We ran PBE on Ga$_5$AlP$_6$ (Cm) and found that its theoretical bandgap energy is 1.37 eV. When Mn$_6$SnGeC$_2$ (P4/mmm) is calculated with SCAN, the theoretical bandgap energy is 0.00 eV. In the lab, unstrained CaS (Fm-3m) shows a band gap of 4.41 eV. When CaS (Fm-3m) (on the lattice of CaSe) is calculated with HSE06@PBE, the theoretical bandgap energy is 3.78 eV. We ran HSE06+D3(BJ) on Mg$_4$As$_2$O$_9$ (P-3c1) (-3.6% biaxial strain in the (0001) plane, other dimensions held) and found that its theoretical bandgap energy is 5.52 eV. Experimentally, unstrained SnS2 (P-3m1) has a band gap of 2.34 eV (indirect absorption edge at 5-300 K). When 2H-SnS$_2$ (P-3m1) (+1.6% biaxial strain in the (0001) plane) is calculated with PBE0, the theoretical bandgap energy is 2.48 eV. We ran PBEsol on Pb2Sn8Se5Te5 (Cm) (-1.6% biaxial strain in the (001) plane) and found that its theoretical bandgap energy is 0.00 eV. When BaTiO3 (perovskite, P4mm) is measured, the band gap is 3.3 eV (approximate). We ran WC on BaTiO3 (Amm2) and found that its theoretical bandgap energy is 2.14 eV. We ran PBE on TiHfCN (R-3m) (+2% uniaxial strain along [11-20]) and found that its theoretical bandgap energy is 0.00 eV. When Li$_2$BiSbO$_6$ (P4/m) (at 12 GPa) is calculated with HSEsol, the theoretical bandgap energy is 1.44 eV. When MgHg$_3$Sn$_2$Se$_8$ (C2) is calculated with HSE06@PBE, the theoretical bandgap energy is 1.10 eV. We ran PBEsol on KAlHf$_2$O$_6$ (P4/mmm) (remark: doubtful: the gap is so narrow that the bands may be crossed or inverted) and found that its theoretical bandgap energy is 0.10 eV. When WMoSe$_2$Te$_2$ (P3m1) (-2.4% uniaxial strain along [1-100]) is calculated with HSE06, the theoretical bandgap energy is 0.85 eV.